Computed values

A (101)-oriented surface of orthorhombic La₆Si₂Zn [Immm] was studied in r2SCAN meta-GGA, where its E_vac − E_F equals 3.05 eV. triclinic iron(II) molybdate [P-1] was studied in r2SCAN meta-GGA, where its magnetic moment equals 0.67 μB per atom. orthorhombic Sn₂Te₃ [Pnma] (temperature: 300) was studied in Boltzmann equation in the hybrid HSE06+D3 (remark: without scattering by electrons), where its average lattice thermal conductivity at room temperature (HSE06) equals 0.83 W/(m·K), its LTC in the most thermally resistive direction at room temperature from the phonon Boltzmann equation at the HSE06 level equals 0.36 W/(m·K) and its highest-to-lowest directional ratio of lattice thermal conductivity κ_l at room temperature obtained by solving the BTE with HSE06 equals 4.55. Cd2Zn2TeSe3 [C2] (temperature: 300, mass of: Cd, mass: 200.6) was studied in Boltzmann equation in r2SCAN+rVV10, with Cd's mass set to 200.6, where its average lattice thermal conductivity at room temperature (BTE, r2SCAN) with the atomic mass of one element changed equals 3.67 W/(m·K), its largest eigenvalue of κ_lat (r2SCAN, phonon BTE, T = 300 K, one element's mass altered) equals 3.81 W/(m·K), its lowest directional κ_L at room temperature (r2SCAN, phonon BTE, mass of one element altered) equals 3.57 W/(m·K), its lattice thermal conductivity anisotropy κ_max/κ_min at room temperature with one element's mass changed (BTE, r2SCAN) equals 1.07, its r2SCAN BTE isotope-pure κ_ph at room temperature, averaged over directions, with one element assigned a different mass equals 3.72 W/(m·K) and its mean relative phonon linewidth at room temperature (BTE, r2SCAN, one element's mass changed) equals 1.92 %. Within BSE on r2SCAN, monoclinic zinc arsenate [P2₁/c] is found to have an O K-edge XLD of 4.30 Mb and an energy of the first O K-edge peak below the conduction band minimum (BSE) of 1.1 eV. defect chalcopyrite cadmium gallium telluride [I-4] was studied in HSEsol, where its ε_inf equals 8.35, its minimum optical phonon frequency at q = 0 equals 53 cm-1 and its wavenumber of the highest vibrational mode at the Brillouin zone center with TO–LO splitting equals 231 cm-1. A (100)-oriented surface of cubic Ag₄CdGd [F-43m] was studied in r2SCAN meta-GGA, where its E_vac − E_F equals 4.16 eV. orthorhombic Ag₂GeS₂Te [Imm2] (gap: own, wavelength: 365, period: 100, width: 30, height: 150) was studied in r2SCAN, with independent particles, where its 365 nm refractive index (RI) of the film equals 3.14 and its film k at 365 nm equals 1.14. HgZn3Te4 [I-42m] was studied in r2SCAN meta-GGA, where its electronic part of the relative permittivity at the r²SCAN level equals 8.87. Within HSE06+D3, orthorhombic Ag₂Se₂SnTe [Cmc2₁] is found to have a ΔE_f of -0.20 eV atom⁻¹. Within r2SCAN meta-GGA, Fe6Ga2B [P4/mmm] is found to have a largest atomic magnetic moment of 2.75 μ_B, a μ_0M_s of 1.56 T, an absolute DOS spin polarization at E_F of 41 % and an energy change from FM to the most stable non-FM ordering of 50.6 meV per magnetic atom. Within r2SCAN+rVV10, a (102)-oriented surface of stannite-type CuInSe₄Zn₂ is found to have an E_vac − E_VBM of 5.30 eV. Within r2SCAN meta-GGA, the (110) surface of CaGeO3 perovskite [Pnma] is found to have a surface formation energy of 1.23 J/m^2. tetragonal AgAlMg₂Te₄ [I-42m] was studied in r2SCAN+rVV10, where its calculated bandgap energy equals 2.31 eV. tetragonal Cs₃F₅Pd [P4/mbm] was studied in r2SCAN+rVV10, where its calculated bandgap energy equals 2.81 eV. Within r2SCAN meta-GGA, orthorhombic Ba₂GaInO₅ [Imma] is found to have a ΔE_f of -2.47 eV atom⁻¹. tetragonal AgGaPt₂ [P4/mmm] was studied in r2SCAN meta-GGA, where its incompressibility equals 190 GPa. Within G₀W₀@r2SCAN, with spin-orbit coupling where it matters, at 300 K, cubic Ge₃O₈Zn₂ [P4₃32] is found to have a m*_DOS (holes, G0W0) of 9.59 mₑ. Within r2SCAN0, calcium metaborate(I) (remark: without LO-TO splitting) is found to have a maximum zone-center phonon frequency (no LO-TO splitting) of 1654 cm-1. In7Te10 [R32] was studied in Boltzmann equation in r2SCAN, where its off-diagonal share of the lattice thermal conductivity at room temperature from r2SCAN Boltzmann transport equals 11.00 %, its ratio of maximum to minimum directional lattice thermal conductivity at room temperature from the Boltzmann transport equation with the r2SCAN functional equals 1.50, its minimum over directions of the lattice thermal conductivity κ_l at room temperature from r2SCAN Boltzmann transport equals 0.59 W/(m·K), its ⟨Γ/ω⟩ (phonon BTE, r2SCAN, 300 K) equals 1.90 %, its orientation-averaged phonon thermal conductivity at room temperature from r²SCAN Boltzmann transport calculations equals 0.69 W/(m·K) and its r²SCAN κ_l,avg at room temperature and grain size d = 50 nm equals 0.3 W/(m·K). Within r2SCAN meta-GGA, Ag2BeGeSe4 [I-4] is found to have a ΔE_f of -0.41 eV atom⁻¹. monoclinic GeO₅Sc₂ [C2/c] was studied in r2SCAN meta-GGA, where its volume per atom equals 12.7 Å3/atom. Experiment gives it a volume of 12.69 Å³/atom (diffraction). Within r2SCAN meta-GGA, tetragonal AgInS₄Zn₂ [I-42m] is found to have an aa component of the lattice thermal conductivity tensor at room temperature (BTE with r2SCAN force constants) of 3.86 W/(m·K), a b-axis κ_l at room temperature obtained by solving the BTE with the r²SCAN functional of 3.86 W/(m·K), a lattice thermal conductivity along the c axis at room temperature (BTE, r2SCAN) of 3.51 W/(m·K), a mean free path above which phonons carry half of the heat at room temperature (Boltzmann transport, r²SCAN) of 58.2 nm, a mean κ_lat at room temperature with no phonon–isotope scattering (r2SCAN phonon BTE) of 3.79 W/(m·K) and a proportion of heat-carrying phonon scattering due to four-phonon interactions in an r2SCAN BTE calculation at room temperature of 26.6 %. Within r2SCAN0, Mg3HgTe4 [P-43m] is found to have a ΔE_f of -0.94 eV atom⁻¹.